When L10 titanium aluminide is calculated with DFT-PBEsol, the energy of formation is -0.41 eV/atom. Measurements on it find a formation enthalpy of -72.7 kJ/mol.
When Fe2Ga [P-3m1, No. 164] is calculated with DFT-PBEsol, the density of states within about 0.4 eV of the Fermi level is 0.566 states/eV per atom, the spin polarisation near the Fermi level is -23.00 %, the largest spin moment on one atom is 2.207 μB, the magnetocrystalline anisotropy (positive for an easy axis) is -0.051 meV/atom, the magnetocrystalline anisotropy per volume (positive for an easy axis) is -0.684 MJ/m³ and the orbital moment of the most magnetic element is 0.047 μB.
When CoMnNiPd [R-3m, No. 166] ((4,4) superlattice) is calculated with DFT-PBEsol, the density is 9.991 g/cm³, the mean distance to the nearest neighbour is 2.457 Å, the lattice constant a is 2.550 Å, the lattice constant c is 98.80 Å, the mean distance from Ni to its 12 nearest neighbours is 2.541 Å and the mean distance from Mn to its 12 nearest neighbours is 2.540 Å.
We ran TM on SnTi6Zn [P4/mmm, No. 123] ((2,2) superlattice) (remark: doubtful: it includes the strain energy of another functional's geometry) and found that its energy of formation is -0.24 eV/atom.